Computed values

r²SCAN predicts that AlB2-type VB2 (P6/mmm) has a r2SCAN λ⟨ω²⟩ with spin-orbit correction where applied of 903 meV², an ω_log (r2SCAN, with any SOC correction) of 43.9 meV and a depairing current density Jd of the defect-free crystal of 0.00 MA/cm².
r2SCAN+rVV10 predicts that Sc3TeI7 (P3m1) has an E_form of -1.42 eV/atom.
r²SCAN predicts that Al5CuSe8 (F-43m, #216) has a magnetization M of 0.00 μ_B/atom.
HSEsol predicts that ordered NaIn0.5Al0.5Te2 (I-42m, #121) has an E_form of -0.75 eV/atom.
r²SCAN predicts that mercury thioindate thiospinel has an E_form of -0.64 eV/atom.
r²SCAN predicts that Ca4Sb2Te (I-42d, #122) has an E_form of -1.44 eV/atom.
r²SCAN predicts that the (100) surface of ScAl3N4 (Amm2) has a surface energy of 1.92 J m⁻².
Measurements on Hg3Li (P63/mmc) find a formation enthalpy of -110 kJ/mol, or -0.29 eV per atom (give or take 0.022, at 291 K). r²SCAN gives Hg3Li (P63/mmc, #194) an E_form of -0.20 eV/atom.